First-principles data

At the GFN1-xTB (tight binding) level, tetragonal Si2GeC [P-4m2, #115] shows an average volume per atom of 16.3 A^3/atom.
Experimentally, TaLiO3 (R3c) has a volume of 10.57 Å³/atom (293 K, diffraction). At the MACE-MPA-0 (machine-learned potential) level, ferroelectric TaLiO3 [R3c, #161] shows an average volume per atom of 10.9 A^3/atom.
At the Stillinger-Weber (force field) level, orthorhombic Hg2CdTe3 [Imm2, #44] shows an average volume per atom of 33.8 A^3/atom.
At the r2SCAN level, zincblende Sn0.5Ge0.5 shows an average volume per atom of 28.8 A^3/atom.
Experiment gives Ge (Fd-3m) a volume of 22.64 Å³/atom (298 K, diffraction). According to PBEsol, hcp Ge [P63/mmc, #194] has an average volume per atom of 18.4 A^3/atom.
According to PET-MAD-S 1.6+D3(BJ) (machine-learned potential), In4AlGa3Sb8 [I-4m2] has an average volume per atom of 31.4 A^3/atom.
According to PBEsol, tetragonal AlCuCoTi [P4mm, #99] has an average volume per atom of 12.7 A^3/atom.
At the SevenNet-l3i5 (machine-learned potential) level, monoclinic Ga3In5P3Sb5 [Pm, #6] shows an average volume per atom of 30.1 A^3/atom.
According to PET-OMat-S (machine-learned potential), monoclinic Ga2In2P3Sb [Pm, #6] has an average volume per atom of 25.7 A^3/atom.
According to PBE, TaW [Imma] has an average volume per atom of 17.1 A^3/atom.
According to PBEsol, monoclinic Pd6Pt2SiGe7 [Cm, #8] has an average volume per atom of 15.8 A^3/atom.
According to PET-OMat-S (machine-learned potential), LaCu2Ge2 [I4/mmm] has an average volume per atom of 18.3 A^3/atom.
According to SevenNet-l3i5 (machine-learned potential), trigonal NiCoAs2 [P-3m1, #164] has an average volume per atom of 14.1 A^3/atom.
At the PBE+D3(BJ) level, monoclinic Bi2Sb2S3Te3 [Cm, #8] shows an average volume per atom of 28.2 A^3/atom.
At the PET-OMat-S (machine-learned potential) level, Ga3Al3AsSb5 [Cm] shows an average volume per atom of 29.1 A^3/atom.
At the PBEsol level, tetragonal NiIr2Si6 [I4/mmm, #139] shows an average volume per atom of 14.5 A^3/atom.
At the LDA level, hexagonal IrMn3 [P63/mmc, #194] shows an average volume per atom of 11.0 A^3/atom.
Measurements on SrSi2 (P4332) find a volume of 23.04 Å³/atom (diffraction). According to PET-MAD-S 1.6 (machine-learned potential), cubic SrSi2 [P4332, #212] has an average volume per atom of 23.2 A^3/atom.
At the r2SCAN level, monoclinic Zr4S5O3 [Pm, #6] shows an average volume per atom of 18.8 A^3/atom.
According to PBE+D3(BJ), tetragonal WS3 [P4/ncc, #130] has an average volume per atom of 23.4 A^3/atom.
At the PBE level, monoclinic ordered Hf0.5Ti0.5O2 [P2/c, #13] shows an average volume per atom of 11.4 A^3/atom.
According to PBE, monoclinic Al2In2HgCdO8 [Pm, #6] has an average volume per atom of 12.8 A^3/atom.
At the PBEsol level, tetragonal SiGe2C5 [I-42m, #121] shows an average volume per atom of 9.7 A^3/atom.
At the LDA level, rhombohedral In2SiS [R3m, #160] shows an average volume per atom of 26.3 A^3/atom.